Simulation summary

ordered Sc<sub>0.5</sub>In<sub>0.25</sub>Al<sub>0.25</sub>N in #8, at a pressure of 10 GPa | r2SCAN+D3(BJ) | average high-frequency dielectric constant: 7.612
AgAlO<sub>2</sub> in #33, (010)-plane biaxial strain: +2.4%, cell clamped out of plane | DFT (PBEsol) (remark: doubtful) | average high-frequency dielectric constant: 4.473 | orientationally averaged refractive index in the long-wavelength limit: 2.115
rock-salt LiCl in #225, under biaxial strain of +1% in the (111) plane | DFT (PBEsol) | average high-frequency dielectric constant: 3.062 | orientationally averaged refractive index in the long-wavelength limit: 1.750 | double refraction (n<sub>e</sub> − n<sub>o</sub>): 0.000 [measured: unstrained LiCl (Fm-3m): electronic permittivity = 2.79 (low temperature), refractive index = 1.662 (at 589.3 nm, immersion method)]
ZrSi<sub>2</sub>N<sub>4</sub> in #160, under biaxial strain of +3.6% in the (0001) plane | r2SCAN meta-GGA | average high-frequency dielectric constant: 6.827 | orientationally averaged refractive index in the long-wavelength limit: 2.613 | double refraction (n<sub>e</sub> − n<sub>o</sub>): 0.040
ordered HfS<sub>0.5</sub>Se<sub>1.5</sub> in #156 | PBE+D3(BJ) (remark: doubtful) | average high-frequency dielectric constant: 12.05 | orientationally averaged refractive index in the long-wavelength limit: 3.471
Al8As7Sb in Pm, +2% biaxial strain in the (001) plane | DFT (PBEsol) (remark: doubtful) | average high-frequency dielectric constant: 10.12 | orientationally averaged refractive index in the long-wavelength limit: 3.181
K2NaAlF6 in Fm-3m | DFT (PBEsol) | average high-frequency dielectric constant: 2.016 | orientationally averaged refractive index in the long-wavelength limit: 1.420 | double refraction (n<sub>e</sub> − n<sub>o</sub>): 0.000 [measured: refractive index = 1.376 (at 589 nm)]
chalcopyrite MgSiP<sub>2</sub> in #122, uniaxially strained by +0.8% along [001] | DFT (PBEsol) (remark: doubtful) | average high-frequency dielectric constant: 8.843 | orientationally averaged refractive index in the long-wavelength limit: 2.974 [measured: unstrained MgSiP2 (I-42d): electronic permittivity = 7.423 (single crystal, in the basal plane, ellipsometry)]
SnPt2S6 in P-31m, +1% biaxial strain in the (0001) plane | PBE+D3(BJ) (remark: doubtful) | average high-frequency dielectric constant: 11.48 | orientationally averaged refractive index in the long-wavelength limit: 3.388
Li2SnN2 in P-3m1, +0.5% uniaxial strain along [0001] | DFT (PBE) | average high-frequency dielectric constant: 6.193 | orientationally averaged refractive index in the long-wavelength limit: 2.489 | double refraction (n<sub>e</sub> − n<sub>o</sub>): -0.293
YScInN<sub>3</sub> in #156, under biaxial strain of +3% in the (0001) plane | r2SCAN meta-GGA | average high-frequency dielectric constant: 8.532
MgZn<sub>2</sub>S<sub>2</sub>Te in #44 | DFT (PBE) (remark: doubtful) | average high-frequency dielectric constant: 6.150 | orientationally averaged refractive index in the long-wavelength limit: 2.480
rock-salt MgS | r2SCAN+D3(BJ)-ATM | average high-frequency dielectric constant: 4.902 [measured: electronic permittivity = 5.1 (rock salt)]
GaP in #166 | revPBE+D3(BJ) | average high-frequency dielectric constant: 12.07 | orientationally averaged refractive index in the long-wavelength limit: 3.474 [measured: GaP (F-43m): electronic permittivity = 9.1 (optical dielectric constant), refractive index = 3.31]
Hf3ZrS8 in P-42m | DFT (PBEsol) (remark: doubtful) | average high-frequency dielectric constant: 13.82 | orientationally averaged refractive index in the long-wavelength limit: 3.717
ordered Sc<sub>0.5</sub>In<sub>0.5</sub>N in #166 | PBE+D2 | average high-frequency dielectric constant: 9.231
ordered W<sub>0.5</sub>Mo<sub>0.5</sub>S<sub>2</sub> in #187, at a pressure of 1.5 GPa | r2SCAN+D3(BJ) | average high-frequency dielectric constant: 12.11
ZrPCl in P-4m2 | DFT (PBEsol) (remark: doubtful) | average high-frequency dielectric constant: 19.43 | orientationally averaged refractive index in the long-wavelength limit: 4.408
InGaAlAs<sub>3</sub> in #156, constrained to the InGaAlP<sub>3</sub> lattice | DFT (PBEsol) (remark: doubtful) | average high-frequency dielectric constant: 11.82 | orientationally averaged refractive index in the long-wavelength limit: 3.439
ordered BaZr<sub>0.5</sub>Ti<sub>0.5</sub>O<sub>3</sub> in #225, at a pressure of 5 GPa | DFT (PBE) | average high-frequency dielectric constant: 5.611 | orientationally averaged refractive index in the long-wavelength limit: 2.369 | double refraction (n<sub>e</sub> − n<sub>o</sub>): 0.000
ZnTe, under biaxial strain of -0.5% in the (001) plane | DFT (PBE) (remark: doubtful) | average high-frequency dielectric constant: 9.083 [measured: unstrained ZnTe (sphalerite, F-43m): electronic permittivity = 7.28]
K2PtC2 in P-3m1, +5.4% shear strain between [11-20] and [1-100] | DFT (PBE) (remark: doubtful) | average high-frequency dielectric constant: 8.499 | orientationally averaged refractive index in the long-wavelength limit: 2.915
ordered SnSe<sub>1.25</sub>S<sub>0.75</sub> in #8, uniaxially strained by +4.5% along [001] | PBE+D3(BJ) (remark: doubtful) | average high-frequency dielectric constant: 9.532 | orientationally averaged refractive index in the long-wavelength limit: 3.087
KInF<sub>4</sub> in #119 | r2SCAN meta-GGA | average high-frequency dielectric constant: 2.029